Calculated properties

compound & space group & functional & remark & result & measured \\
\hline
PdTiTe$_2$ (palladium titanium telluride) & P$\bar{3}$m1, No. 164 & r2SCAN+rVV10 & the magnetic order is undecided & largest atomic moment 0.33 μB; magnetisation 0.00 T; size of the spin polarisation at Fermi level 0.00 %; lead of parallel spins over the best other order -2 meV per magnetic atom & - \\
Gd$_2$ReO$_5$ (gadolinium rhenium oxide) & P4/n, No. 85 & r2SCAN meta-GGA & - & largest atomic moment 6.85 μB; magnetisation 0.00 T; lead of parallel spins over the best other order -2 meV per magnetic atom & - \\
Rh2FeSn & I4/mmm & r2SCAN meta-GGA & - & largest atomic moment 3.39 μB; magnetisation 0.81 T; size of the spin polarisation at Fermi level 8 %; lead of parallel spins over the best other order 130 meV per magnetic atom & saturation moment per atom = 0.76 μB (tetragonally distorted Heusler, from low-field study) \\
MnHf$_{14}$ZrO$_{32}$ (manganese hafnium zirconium oxide) & P1, No. 1 & r2SCAN meta-GGA & the magnetic order is undecided & largest atomic moment 2.54 μB; magnetisation 0.06 T; lead of parallel spins over the best other order 0.0 meV per magnetic atom & - \\
MnNi$_5$P (manganese nickel phosphide) & P4/mmm, No. 123 & r2SCAN meta-GGA & - & largest atomic moment 3.68 μB; magnetisation 0.66 T; size of the spin polarisation at Fermi level 14 %; lead of parallel spins over the best other order 14 meV per magnetic atom & - \\
MgVSi$_2$O$_6$ & C2/c, No. 15 & r2SCAN+U & - & largest atomic moment 2.22 μB; magnetisation 0.00 T; lead of parallel spins over the best other order -120 meV per magnetic atom & - \\
Gd$_3$BiO$_3$ (gadolinium bismuth oxide) & C2/m, No. 12 & r2SCAN meta-GGA & - & largest atomic moment 6.86 μB; magnetisation 0.00 T; lead of parallel spins over the best other order -10 meV per magnetic atom & - \\
layered LiCrO$_2$ & - & r2SCAN+rVV10 & - & largest atomic moment 2.36 μB; magnetisation 0.00 T; lead of parallel spins over the best other order -70 meV per magnetic atom & ordered moment = 2.68 μB (for Cr, neutron diffraction) \\
CaMg$_{28}$FeCr$_2$O$_{32}$ & Fmmm, No. 69 & HSE06 hybrid DFT & - & largest atomic moment 3.37 μB; magnetisation 0.08 T; lead of parallel spins over the best other order -4 meV per magnetic atom & - \\
intermetallic Hf$_3$Co$_2$Au$_3$ & P$\bar{6}$2m, No. 189 & r2SCAN meta-GGA & - & largest atomic moment 0.74 μB; magnetisation 0.00 T; size of the spin polarisation at Fermi level 0.00 %; lead of parallel spins over the best other order -13 meV per magnetic atom & - \\
Bi$_8$IrSi$_7$O$_{28}$ & P1, No. 1 & r2SCAN meta-GGA & - & largest atomic moment 1.12 μB; magnetisation 0.00 T; lead of parallel spins over the best other order -1 meV per magnetic atom & - \\
Rb$_2$NiO$_2$ (rubidium nickel oxide) & I4/mmm, No. 139 & r2SCAN+rVV10 & - & largest atomic moment 1.27 μB; magnetisation 0.00 T; lead of parallel spins over the best other order -5 meV per magnetic atom & - \\
Y$_6$NbO$_{12}$ (yttrium niobium oxide) & R$\bar{3}$, No. 148 & r2SCAN meta-GGA & - & largest atomic moment 0.16 μB; magnetisation 0.05 T; size of the spin polarisation at Fermi level 100 %; lead of parallel spins over the best other order 15 meV per magnetic atom & - \\
SrV$_2$O$_5$ (strontium vanadium oxide) & Pmmn, No. 59 & r2SCAN+rVV10 & - & largest atomic moment 0.69 μB; magnetisation 0.00 T; lead of parallel spins over the best other order -23 meV per magnetic atom & - \\
NbTe5 & P21/m & r2SCAN+D4 & the magnetic order is undecided & largest atomic moment 0.23 μB; magnetisation 0.02 T; size of the spin polarisation at Fermi level 45 %; lead of parallel spins over the best other order 0.6 meV per magnetic atom & - \\
SrCo$_2$Nb$_2$O$_8$ (strontium cobalt niobium oxide) & I4$_1$/acd, No. 142 & r2SCAN+U & - & largest atomic moment 2.59 μB; magnetisation 0.00 T; lead of parallel spins over the best other order -8 meV per magnetic atom & - \\